C7H3BrFNO3 (P21): calculated and measured properties

Volume
- calculated, r2SCAN+rVV10: 11.85 Å³/atom
- expt.: 12.48 Å³/atom (173 K, diffraction)